Computed values

r2SCAN+rVV10 run on Ta3SiTe6 [Pnma] finished: K_0 = 41 GPa
the relaxation of a second structure type (r2SCAN) run on zincblende beryllium selenide finished: computed Kohn–Sham gap of the rocksalt phase = 0.31 eV
DFT-r2SCAN run on K2BaTa2O7 [I4/mmm] finished: net spin moment = 0.0 μB/atom
DFT-r2SCAN run on η2-CuAl finished: shear modulus of elasticity = 79 GPa, modulus of elasticity = 196 GPa [experiment: Young's modulus 155 GPa]
DFT-r2SCAN run on RbScHBP2O9 [P-1, triclinic] finished: D_calc = 3.11 g/cm^3, decomposition energy (negative if stable) = -6 meV per atom, cohesive energy of the solid = 5.70 eV/atom
PBEsol+DMFT at 600 K with a fixed double counting run on Co8H [P-3m1, trigonal] finished: proportion of states on the magnetic ions at the poorer edge of the DMFT band gap, defined as 0 if the gap is absent or set by a broad band = 0.00 %, DMFT lasting moment m averaged over the Co sites = 0.69 μ_B
r2SCAN+rVV10 run on MgTe [Fm-3m] finished: D_calc = 4.85 g/cm^3, decomposition energy (negative if stable) = 36 meV per atom, cohesive energy of the solid = 3.15 eV/atom [experiment: MgTe (phase not stated): cohesive energy 2.86 eV per atom (heats of formation); MgTe (wurtzite, P63mc): density 3.85 g/cm³]
DFT-r2SCAN run on Hg2BeTe3 [Cmc21, orthorhombic] finished: net spin moment = 0.0 μB/atom
r2SCAN+rVV10 run on CdIn2GeN4(110) surface [I-42m, tetragonal] finished: γ_surf = 1.8 J/m2
DFT-r2SCAN run on TiCoPt(111) surface [Cmcm, orthorhombic] finished: E_vac − E_F = 4.3 eV
r2SCAN+rVV10 run on K3Fe2Se4 [Pnma, orthorhombic] finished: K_0 = 25 GPa
HSE06 fit to orders run on BaLaZnRuO6 [P1], transition: Néel finished: MFA antiferromagnetic ordering temperature T_N by total-energy mapping with the HSE06 hybrid functional = 28 K, Curie-Weiss temperature from HSE06 energy mapping = -75 K, spin-wave bandwidth (HSE06, total-energy mapping) = 9 meV, magnon velocity from HSE06 energy mapping = 5.5 km/s
DFT-r2SCAN run on LiAgI2(20-21) surface [P3m1, trigonal] finished: γ_surf = 0.2 J/m2
DFT-r2SCAN run on ThNbC2 [R-3m] finished: shear modulus of elasticity = 137 GPa, modulus of elasticity = 336 GPa
DFT-r2SCAN run on Mn3Pt(10-13) surface [P63/mmc, hexagonal] finished: E_vac − E_F = 4.1 eV
DFT-HSE06 run on Cu2MgSiTe3S [Cm, monoclinic] finished: V/N = 25 Å³/atom
r2SCAN+rVV10 run on BeAl2SiN4 [I-42m, tetragonal] finished: formation energy from the elements = -1.5 eV/atom
DFT-r2SCAN run on CoGeAs [P21/c, monoclinic] (remark: the magnetic order is undecided) finished: net spin moment = 0.0 μB/atom
HSE06, with r2SCAN's spin-orbit correction run on Ag2S3 [Fdd2, orthorhombic] (remark: relaxed again to a c axis 9% shorter than its try's) finished: computed bandgap of the PV cell absorber = 2.21 eV
DFT-r2SCAN run on Sr2Cu6As5(105) surface [I4/mmm, tetragonal] finished: γ_surf = 0.5 J/m2
DFT-r2SCAN run on LiGaSi2O6 clinopyroxene [C2/c, monoclinic] finished: V/N = 10 Å³/atom [experiment: volume 10.12 Å³/atom (303 K, diffraction)]
DFT-r2SCAN run on LaAuO2 [P63/mmc, hexagonal] finished: V/N = 19 Å³/atom
DFT-r2SCAN run on Ba2BN2Br [R-3m] finished: shear modulus of elasticity = 11 GPa, modulus of elasticity = 30 GPa
G0W0@HSE06 with spin-orbit coupling run on Li2SrSnTe4 [I-42m, tetragonal] finished: E_inv (G0W0, negative for inverted bands) = 2.17 eV, G0W0 class margin = 2.17 eV